Relaxed structures from a DFT study of Nb on Si's site in Si3N4 (P63/m)

They can include metastable forms and reference structures, such as a clean host or a free molecule. Learned potentials proposed many of the starting structures, and made any amorphous part.

A periodic cell (N48NbSi35, charge -3), relaxed in r2SCAN with forces of up to 0.25 eV/Å left:
84
Lattice="3.8028 -6.5866 5.8122 -7.6055 0 5.8122 -3.8028 -6.5866 -5.8122" pbc="T T T"
N -2.773 -8.702 -2.177
N -6.228 -6.376 -2.146
Si -3.996 -3.901 -2.098
N -2.414 -4.592 -2.018
N -1.11 -10.98 -0.937
N -8.857 -6.699 -0.811
Si -3.578 -9.218 -0.718
N -5.176 -8.519 -0.707
N -1.365 -6.805 -0.671
Si -6.239 -5.389 -0.704
N -1.34 -1.93 -0.72
Si -1.564 -5.091 -0.649
N -4.818 -4.379 -0.64
Nb 0.086 -11.262 0.743
N -7.676 -8.667 0.713
N -2.775 -8.735 0.732
Si -6.082 -8.061 0.735
Si -1.277 -7.826 0.746
Si -9.276 -7.454 0.741
N -6.18 -6.328 0.746
N -3.754 -2.163 0.737
Si -2.161 -1.455 0.733
N 0.073 -8.805 0.761
N -10.787 -6.378 0.758
N -2.407 -4.613 0.791
Si -3.985 -3.891 0.769
Si -5.407 -11.626 2.109
Si -2.448 -11.973 2.24
N -3.826 -10.941 2.158
Si -3.589 -9.226 2.173
N -5.175 -8.512 2.171
N -1.38 -6.801 2.185
Si -6.247 -5.395 2.197
Si 1.414 -5.408 2.167
Si -1.567 -5.087 2.208
Si -9.252 -4.962 2.231
N -4.821 -4.378 2.197
N 0.009 -4.387 2.215
N -7.589 -4.32 2.227
Si 0.237 -2.669 2.187
Si -7.361 -2.623 2.197
N -1.348 -1.936 2.19
N -8.832 -6.698 2.289
N -1.114 -10.968 2.415
N -6.23 -11.171 3.5
Si -7.804 -10.467 3.579
N -7.571 -8.761 3.635
N -2.783 -8.706 3.631
Si -5.995 -8.08 3.64
Si 1.605 -8.095 3.631
Si -1.351 -7.733 3.63
N 1.362 -6.387 3.604
N -6.15 -6.349 3.645
N -2.434 -4.621 3.629
Si -4.007 -3.889 3.628
N -3.773 -2.188 3.598
Si -2.196 -1.495 3.648
Si -5.126 -1.104 3.639
N 0.022 -8.77 3.693
Si -8.929 -7.702 3.652
N -6.548 -2.127 3.653
Si 1.353 -5.392 5.03
Si -5.453 -11.545 5.052
N -3.79 -10.913 5.058
Si -3.573 -9.217 5.088
N -5.136 -8.497 5.09
N -1.388 -6.767 5.083
Si -6.193 -5.41 5.095
Si -1.605 -5.039 5.079
N -7.588 -4.389 5.108
N -4.816 -4.365 5.063
N -0.028 -4.351 5.073
Si -7.365 -2.671 5.1
N -2.752 -8.722 6.542
Si -6.03 -8.108 6.547
Si -1.342 -7.721 6.531
N -6.145 -6.351 6.535
N 1.403 -6.306 6.542
N -2.457 -4.566 6.489
Si -4.048 -3.778 6.509
N -6.527 -2.302 6.55
N -4.817 -4.368 7.932
N -5.128 -8.496 8.004
N -1.376 -6.768 7.962

A periodic cell (N96NbSi71, charge -3), relaxed in r2SCAN with forces of up to 0.28 eV/Å left:
168
Lattice="0 13.1731 0 11.4083 6.5866 0 -3.8028 6.5866 -11.6244" pbc="T T T"
N -3.202 6.761 -10.89
N 1.035 11.008 -10.903
N 3.83 10.992 -10.898
Si -2.249 11.624 -10.9
Si 5.428 11.698 -10.898
Si 2.436 12.018 -10.908
N -2.359 13.386 -10.905
N 5.189 13.434 -10.9
Nb 7.674 15.054 -10.894
N 1.313 15.162 -10.916
Si -0.274 15.961 -10.914
N -2.737 17.42 -10.897
N 7.652 17.519 -10.891
N 4.807 17.583 -10.897
N -0.095 17.654 -10.904
Si 1.499 18.258 -10.897
Si 6.301 18.497 -10.89
Si -1.695 18.867 -10.896
N 1.42 19.993 -10.892
N 5.175 21.715 -10.882
Si 3.596 22.439 -10.886
N 2.391 12.97 -9.46
Si -2.413 14.323 -9.46
Si 2.169 14.699 -9.482
N -1.031 15.365 -9.454
Si 3.994 17.092 -9.458
N 2.402 17.797 -9.458
Si -1.667 8.186 -9.402
N -0.002 8.82 -9.408
N 2.777 8.763 -9.441
Si 0.214 10.514 -9.448
N -1.349 11.238 -9.444
N 6.241 11.208 -9.441
Si 5.137 14.346 -9.386
N 3.75 15.376 -9.448
N 6.198 19.523 -9.45
Si 1.342 20.924 -9.44
Si 6.015 21.237 -9.442
N 7.595 21.931 -9.422
Si 7.827 23.647 -9.448
N -1.251 6.446 -9.346
N 6.479 15.342 -9.209
Si -1.343 5.454 -7.985
Si 3.593 9.243 -7.999
N 1.031 11.003 -7.988
N 3.807 10.957 -8.002
Si -2.208 11.646 -8.001
Si 5.395 11.641 -7.989
Si 2.435 12.012 -8.009
N 5.144 13.344 -7.954
N -2.387 13.375 -8.002
N 1.358 15.123 -8.019
Si -0.216 15.851 -8.017
N 0.015 17.553 -7.959
N 4.8 17.601 -7.995
Si 1.595 18.242 -7.998
Si 6.227 18.588 -8
N 1.437 19.969 -7.98
N 5.177 21.709 -7.99
N 8.64 24.181 -7.993
Si 7.405 15.845 -7.919
N 7.612 17.568 -7.937
N -2.418 8.58 -7.835
N 2.406 12.956 -6.56
Si 2.223 14.681 -6.59
N -1.022 15.344 -6.571
N 3.811 15.363 -6.558
Si 8.99 20.91 -6.559
N -1.381 6.367 -6.491
Si 1.393 7.734 -6.533
Si -1.572 8.09 -6.464
N 0.021 8.777 -6.499
N 2.796 8.753 -6.539
Si 0.218 10.493 -6.542
Si 7.833 10.504 -6.544
N -1.357 11.212 -6.538
N 6.24 11.195 -6.536
Si 5.198 14.325 -6.522
Si 4.017 17.082 -6.546
N 2.435 17.788 -6.54
N 6.201 19.547 -6.54
Si 6.023 21.27 -6.542
N 7.611 21.956 -6.539
N 6.591 15.344 -6.45
N 1.391 15.13 -5.158
N 0.014 4.375 -5.086
Si 1.601 5.057 -5.086
Si -1.366 5.416 -5.059
N 1.42 6.783 -5.08
N 5.185 8.548 -5.089
Si 3.602 9.254 -5.094
N 1.029 10.991 -5.088
N 3.815 10.966 -5.112
N 8.628 10.996 -5.078
Si 5.403 11.648 -5.083
Si 2.433 12.007 -5.108
N 5.222 13.369 -5.071
Si -0.195 15.831 -5.133
N 4.828 17.584 -5.093
N 7.62 17.557 -5.059
Si 9.209 18.238 -5.09
Si 6.236 18.595 -5.091
N 9.008 19.958 -5.108
N 9.001 15.138 -5.013
Si 7.416 15.836 -5.034
N 2.786 8.758 -3.65
N 2.422 12.955 -3.676
Si 2.233 14.679 -3.708
N -1.018 15.338 -3.716
N 3.826 15.364 -3.675
Si 8.994 20.912 -3.655
N 2.446 4.622 -3.638
N 6.2 6.375 -3.642
Si 1.388 7.734 -3.628
Si 6.018 8.098 -3.634
N 0.012 8.781 -3.612
N 7.606 8.779 -3.639
Si 0.228 10.502 -3.624
Si 7.817 10.496 -3.626
N 6.233 11.197 -3.631
N 10.011 12.955 -3.606
Si 5.2 14.324 -3.623
Si 9.831 14.678 -3.581
N 6.599 15.343 -3.594
Si 4.023 17.081 -3.637
N 10.048 17.791 -3.635
N 1.387 15.167 -2.338
Si -0.2 2.668 -2.249
N 0.007 4.39 -2.217
Si 1.596 5.056 -2.176
Si 6.238 5.429 -2.185
N 1.423 6.787 -2.184
N 5.158 8.538 -2.198
Si 3.585 9.266 -2.193
N 1.036 11.005 -2.176
N 3.816 10.967 -2.229
N 8.602 11.011 -2.175
Si 5.396 11.657 -2.171
Si 2.457 12.04 -2.185
Si 10.032 11.997 -2.152
N 5.238 13.383 -2.177
N 7.61 17.547 -2.171
N 4.833 17.593 -2.192
Si 9.197 18.23 -2.183
N 8.937 19.932 -2.223
N 8.982 15.124 -2.141
Si 7.398 15.832 -2.143
N 10.286 8.747 -0.959
Si 8.938 7.759 -0.789
N 2.772 8.78 -0.752
N 2.545 13.032 -0.823
Si 2.136 14.773 -0.77
N 3.801 15.407 -0.766
Si 4.018 3.928 -0.732
N 2.454 4.649 -0.732
N 6.191 6.385 -0.734
Si 1.391 7.736 -0.726
Si 5.97 8.114 -0.727
N -0.01 8.757 -0.738
N 7.551 8.79 -0.74
Si 0.222 10.474 -0.72
Si 7.796 10.506 -0.712
N 6.203 11.208 -0.712
N 10.002 12.934 -0.703
Si 5.146 14.339 -0.718
Si 9.819 14.649 -0.697
N 6.579 15.352 -0.704
N 10.045 17.798 -0.731

A periodic cell (N48NbSi35, charge -3), relaxed in HSE06 with forces of up to 0.37 eV/Å left:
84
Lattice="3.8028 -6.5866 5.8122 -7.6055 0 5.8122 -3.8028 -6.5866 -5.8122" pbc="T T T"
N -2.772 -8.706 -2.176
N -6.23 -6.379 -2.143
Si -3.995 -3.901 -2.099
N -2.41 -4.584 -2.013
N -1.104 -10.987 -0.93
N -8.859 -6.699 -0.809
Si -3.577 -9.219 -0.717
N -5.176 -8.521 -0.706
N -1.365 -6.805 -0.67
Si -6.245 -5.392 -0.703
N -1.337 -1.929 -0.72
Si -1.56 -5.09 -0.646
N -4.821 -4.383 -0.643
Nb 0.094 -11.259 0.742
N -7.679 -8.664 0.712
N -2.775 -8.736 0.733
Si -6.084 -8.063 0.735
Si -1.277 -7.826 0.746
Si -9.28 -7.446 0.74
N -6.18 -6.328 0.748
N -3.752 -2.165 0.735
Si -2.159 -1.456 0.733
N 0.07 -8.81 0.76
N -10.777 -6.356 0.752
N -2.408 -4.612 0.79
Si -3.988 -3.891 0.767
Si -5.404 -11.624 2.109
Si -2.449 -11.978 2.242
N -3.822 -10.941 2.157
Si -3.589 -9.226 2.173
N -5.175 -8.512 2.17
N -1.382 -6.801 2.185
Si -6.253 -5.396 2.198
Si 1.413 -5.41 2.166
Si -1.568 -5.087 2.207
Si -9.256 -4.959 2.237
N -4.824 -4.38 2.196
N 0.01 -4.387 2.214
N -7.593 -4.319 2.226
Si 0.238 -2.669 2.188
Si -7.359 -2.623 2.197
N -1.346 -1.936 2.191
N -8.841 -6.697 2.287
N -1.105 -10.979 2.408
N -6.228 -11.165 3.498
Si -7.804 -10.466 3.581
N -7.573 -8.758 3.636
N -2.783 -8.707 3.631
Si -5.996 -8.082 3.639
Si 1.605 -8.1 3.631
Si -1.351 -7.732 3.632
N -6.152 -6.351 3.646
N 1.362 -6.39 3.603
N -2.434 -4.62 3.628
Si -4.009 -3.89 3.628
N -3.772 -2.19 3.598
Si -2.196 -1.497 3.648
Si -5.122 -1.102 3.637
N 0.02 -8.769 3.691
Si -8.931 -7.7 3.652
N -6.546 -2.126 3.653
Si -5.456 -11.545 5.048
Si 1.353 -5.395 5.029
N -3.793 -10.912 5.06
Si -3.573 -9.217 5.088
N -5.14 -8.502 5.089
N -1.387 -6.765 5.083
Si -6.193 -5.412 5.097
Si -1.606 -5.037 5.079
N -7.585 -4.387 5.112
N -4.817 -4.365 5.065
N -0.027 -4.352 5.073
Si -7.362 -2.67 5.1
N -2.751 -8.722 6.542
Si -6.032 -8.114 6.546
Si -1.338 -7.721 6.53
N -6.145 -6.355 6.536
N 1.409 -6.306 6.542
N -2.459 -4.565 6.49
Si -4.05 -3.774 6.511
N -6.527 -2.293 6.551
N -4.82 -4.367 7.935
N -5.13 -8.502 8.003
N -1.374 -6.767 7.959

A periodic cell (N48NbSi35, charge -3), relaxed in DD-RSH-CAM:
84
Lattice="3.8028 -6.5866 5.8122 -7.6055 0 5.8122 -3.8028 -6.5866 -5.8122" pbc="T T T"
N -2.777 -8.711 -2.174
N -6.233 -6.375 -2.141
Si -3.992 -3.902 -2.096
N -2.405 -4.582 -2.01
N -1.098 -10.993 -0.939
N -8.865 -6.71 -0.813
Si -3.583 -9.221 -0.716
N -5.179 -8.517 -0.707
N -1.372 -6.806 -0.671
Si -6.238 -5.388 -0.702
N -1.345 -1.927 -0.722
Si -1.558 -5.091 -0.646
N -4.813 -4.383 -0.639
Nb 0.095 -11.262 0.741
N -7.672 -8.671 0.712
N -2.779 -8.738 0.733
Si -6.085 -8.058 0.736
Si -1.284 -7.821 0.747
Si -9.291 -7.445 0.74
N -10.771 -6.349 0.748
N -6.181 -6.324 0.75
N -3.754 -2.166 0.736
Si -2.164 -1.452 0.733
N 0.07 -8.787 0.76
N -2.402 -4.613 0.791
Si -3.981 -3.891 0.769
Si -5.399 -11.63 2.108
Si -2.444 -11.975 2.243
N -3.82 -10.942 2.157
Si -3.595 -9.227 2.173
N -5.178 -8.508 2.172
N -1.389 -6.802 2.189
Si -6.244 -5.391 2.199
Si 1.416 -5.403 2.164
Si -1.565 -5.088 2.208
Si -9.244 -4.969 2.249
N -4.814 -4.38 2.198
N 0.01 -4.385 2.212
N -7.587 -4.32 2.229
Si 0.231 -2.667 2.188
Si -7.366 -2.624 2.197
N -1.353 -1.933 2.192
N -8.85 -6.708 2.291
N -1.097 -10.989 2.416
N -6.223 -11.167 3.493
Si -7.799 -10.467 3.577
N -7.573 -8.76 3.637
N -2.787 -8.711 3.63
Si -5.999 -8.077 3.64
Si 1.599 -8.094 3.629
Si -1.355 -7.737 3.632
N 1.36 -6.385 3.599
N -6.154 -6.345 3.647
N -2.427 -4.62 3.63
Si -4 -3.89 3.629
N -3.773 -2.19 3.598
Si -2.2 -1.492 3.65
Si -5.127 -1.11 3.635
N 0.018 -8.77 3.689
Si -8.935 -7.708 3.655
N -6.553 -2.129 3.652
Si -5.444 -11.555 5.035
Si 1.358 -5.393 5.026
N -3.788 -10.912 5.058
Si -3.579 -9.217 5.087
N -5.142 -8.497 5.089
N -1.39 -6.772 5.083
Si -6.19 -5.404 5.096
Si -1.6 -5.043 5.079
N -7.585 -4.385 5.113
N -4.81 -4.363 5.063
N -0.024 -4.355 5.073
Si -7.372 -2.668 5.1
N -2.757 -8.725 6.542
Si -6.033 -8.101 6.546
Si -1.344 -7.728 6.53
N -6.14 -6.344 6.534
N 1.408 -6.303 6.541
N -2.45 -4.572 6.489
Si -4.039 -3.779 6.509
N -6.541 -2.285 6.551
N -4.815 -4.363 7.932
N -5.134 -8.498 8.003
N -1.375 -6.774 7.958
